{"compound": "alpha-lithium iodate", "measured": "a = 5.481, c = 5.171 Å (α, single crystal), density 4.5 g/cm³ (point group 6)", "method": "PBEsol", "length of lattice vector a [Å]": 5.404, "c-axis length [Å]": 5.062, "density ρ [g/cm3]": 4.717, "mean distance to the closest neighbouring atom [Å]": 1.881, "minimum first-shell distance around I [Å]": 1.834, "longest I–X distance (X = first-shell neighbor) [Å]": 1.834}
{"compound": "α-TeVO4", "space_group": "P21/c, monoclinic", "measured": "a = 4.392, b = 13.515 Å (beta, monoclinic, single crystal, 10 K, single-crystal neutron diffraction, on the paper's own axes)", "method": "PBE", "length of lattice vector a [Å]": 5.122, "lattice parameter b [Å]": 5.006, "c-axis length [Å]": 12.76, "density ρ [g/cm3]": 5.139, "mean distance to the closest neighbouring atom [Å]": 1.866, "lattice parameter β (conventional cell) [degrees]": 106.6}